## Ag2B2SeTe3 in C2
DFT-r2SCAN results
lowest optical phonon at the zone centre (negative if imaginary): 28.94 cm⁻¹

## ZrW2Si6 in C222
PET-MAD-S 1.6 (machine-learned potential) results
volume: 14 Å³/atom

## yttrium fluoroselenide in P4/nmm
DFT-HSE06 results
calculated smallest direct gap: 2.365 eV

## MoReSi in P-62m
DFT-HSE06 results
calculated band gap: 0.0 eV

## HfCuAl in Immm
vdW-DF2 results
density of states within about 0.2 eV of the Fermi level: 0.728 states/eV per atom

## BaRh2Cd in R-3m
PET-OMat-S (machine-learned potential) results
volume: 27 Å³/atom

## AgAl5 in P-1
EAM (force field) results
volume: 17 Å³/atom

## ordered Ta0.125Nb0.875 in P4/mmm
DFT (LDA) results
density of states within about 0.2 eV of the Fermi level: 1.555 states/eV per atom

## MoNiAl in P-6m2
DFT-HSE06 results
remark: doubtful
volume: 14 Å³/atom

## Ti4Pt4PbSi3 in I-42m
DFT-PBEsol results
energy of formation: -0.8 eV/atom

## CaMg2S3 in P-3m1
DFT-PBEsol results
hole mass (harmonic mean over directions): 0.507 m_e
shear modulus (Hill average): 47.17 GPa
Young's modulus (Hill average): 116.2 GPa
elastic constant C11: 132.0 GPa
elastic constant C12: 41.04 GPa

## In3Ga2AsSb4 in R3m
HISS+SOC results
remark: doubtful: the gap is so narrow that the bands may be inverted
mean electron mass: 0.03 m_e

## indium monosulfide in Pnnm, biaxially strained by +1% in the (100) plane, cell otherwise fixed
WC results
calculated smallest direct gap: 1.609 eV
experiment: unstrained InS (orthorhombic, Pnnm): smallest direct gap = 2.58 eV (single crystal, 10 K, optical absorption)

## ScAu4 in I4/m, uniaxial ε_[110] = +2.4%, ε_⊥ = 0
DFT-HSE06 results
remark: without LO-TO splitting
top optical phonon: 211 cm-1

## NbMoSe3Te in P3m1, -3% biaxial strain in the (0001) plane, other dimensions held
r2SCAN+D3(BJ) results
density of states within about 0.2 eV of the Fermi level: 0.520 states/eV per atom
energy relative to the unstrained cell: 26.16 meV/atom
mean in-plane stress, positive in tension: -6.569 GPa

## Ba2TiSnO6 in Fm-3m
WC results
calculated smallest direct gap: 2.947 eV